Simulation summary

## NiSe6I2 (space group P-1)
rVV10 results
bulk modulus: 22 GPa

## CdZn4Se4Te (space group R3m), +1.6% biaxial strain in the (11-20) plane, other dimensions held
M08-HX results
calculated band gap: 3.04 eV

## Ti6WMoC4 (space group R3m)
DFT (PBEsol) results
lowest optical phonon at the zone centre (negative if imaginary): 156.5 cm⁻¹
resistivity from phonons at 300 K (in the basal plane): 41.03 μΩ cm
resistivity from phonons at 300 K (along c): 56.87 μΩ cm
electron-phonon coupling constant λ: 0.519
electrons' mean free path at 300 K: 3.086 nm

## Sr2P2O2S3 (space group C2/m)
MACE-MPA-0 (machine-learned potential) results
lowest optical phonon at the zone centre (negative if imaginary): -253.3 cm⁻¹

## RbC (space group P-62m)
DFT (PBEsol) results
volume: 26.5 Å³ per atom

## BaLaCu4 (space group P6/mmm)
DFT (PBEsol) results
formation energy: -0.07 eV per atom

## ScTiNi4 (space group F-43m)
PET-OMat-S (machine-learned potential) results
bulk modulus: 160 GPa

## BeS (space group P-3m1)
DFT (LDA) results
calculated band gap: 3.29 eV
experiment: BeS (F-43m): band gap = 5.5 eV

## In2HfN3 (space group P-3m1)
r2SCAN+SOC results
volume: 12.6 Å³ per atom

## ReTiMo2Te8 (space group Pmm2)
rVV10 results
density of states within about 0.4 eV of the Fermi level: 0.609 states/eV per atom
spin polarisation near the Fermi level: 2.39 %
shear modulus (Hill average): 21.36 GPa
Young's modulus (Hill average): 54.14 GPa
largest spin moment on one atom: 0.197 μB
Poisson's ratio (Hill average): 0.268

## ZrSnO4 (space group C2/c)
optB86b-vdW results
remark: doubtful: it includes the strain energy of another functional's geometry
formation energy: -2.73 eV per atom

## Cs2Al2P2S (space group C2/m)
PET-OMat-S (machine-learned potential) results
lowest optical phonon at the zone centre (negative if imaginary): 42.70 cm⁻¹

## MgSnO3 (magnesium metastannate) (space group P2_1/m)
SevenNet-0+D3(BJ) (machine-learned potential) results
remark: without LO-TO splitting
highest zone-center phonon frequency: 716 cm⁻¹

## orthorhombic cadmium stannate, +2.4% biaxial strain in the (100) plane, other dimensions held
r2SCAN+SOC results
calculated band gap: 0.97 eV

## double perovskite NaLa2TaO6
SG4 results
calculated smallest direct gap: 4.125 eV

## Tl4GeSb2Te (space group I-42m)
hybrid DFT (HSE06) results
remark: doubtful: it includes the strain energy of another functional's geometry
formation energy: 0.06 eV per atom

## KLi2LaP2 (space group P-3m1)
DFT (LDA) results
lowest optical phonon at the zone centre (negative if imaginary): 90.53 cm⁻¹

## CaMgIn4O8 (space group Pm)
DFT (r2SCAN) results
remark: doubtful: the cell and its end members may not have kept one structure
energy of mixing from CaIn2O4 and MgIn2O4 in the P21/m structure: 46.08 meV/atom

## MgO (magnesium oxide) (space group P4_2/mnm)
TM results
volume: 12.4 Å³ per atom
experiment: MgO (Fm-3m): volume = 9.33 Å³/atom (diffraction)

## NbMnFe (space group Imma)
MACE-MPA-0 (machine-learned potential) results
remark: without LO-TO splitting
highest zone-center phonon frequency: 281 cm⁻¹

## LaGa2Al4 (space group Cmmm)
PET-OMAD-S (machine-learned potential) results
remark: without LO-TO splitting
highest zone-center phonon frequency: 282 cm⁻¹

## LuPd2Ag (space group P4/mmm), on the lattice of ScPd2Ag
HISS results
density of states within about 0.2 eV of the Fermi level: 0.233 states/eV per atom
mean Fermi velocity: 3.602 10⁵ m/s

## hexagonal InGaO3 (space group P63/mmc), +0.8% biaxial strain in the (11-20) plane
PET-OMat-S (machine-learned potential) results
volume: 12.1 Å³ per atom
experiment: unstrained InGaO3 (P63/mmc): volume = 11.42 Å³/atom (diffraction)

## Ag2CuAl (space group Imm2)
rSCAN results
density of states within about 0.2 eV of the Fermi level: 0.265 states/eV per atom
mean Fermi velocity: 10.87 10⁵ m/s

## ordered In0.5Ga0.25Al0.25P (space group Pm), -3% uniaxial strain along [010]
DFT (r2SCAN) results
energy relative to the unstrained cell: 7.551 meV/atom
uniaxial stress, positive in tension: -3.548 GPa

## GaAl6BN8 (space group P-4m2)
DFT (PBEsol) results
long-wavelength refractive index (mean over directions): 2.216
birefringence (extraordinary less ordinary index): -0.001

## RbCrS2 (space group R3m), +2% biaxial strain in the (10-10) plane
hybrid DFT (HSE06) results
largest spin moment on one atom: 3.063 μB
energy relative to the unstrained cell: 6.522 meV/atom
mean in-plane stress, positive in tension: 2.344 GPa

## In2GaF5 (space group I4mm), +2% uniaxial strain along [110]
DFT (LDA) results
calculated smallest direct gap: 2.377 eV

## TiPt2Se4Te2 (space group P-3m1), -1% uniaxial strain along [11-20]
HSE06+D3(BJ) results
calculated band gap: 0.00 eV

## Li5Br4F (space group R-3m)
vdW-DF2 results
formation energy: -2.03 eV per atom

## ordered Ga0.75Al0.25P0.5Sb0.5 (space group Cmm2)
DFT (PBEsol) results
transverse speed of sound in a polycrystal: 2.869 km/s
elastic Debye temperature: 328.0 K

## Hf2VCN2 (space group Imm2), on the lattice of Hf2TiCN2
WC results
calculated band gap: 0.00 eV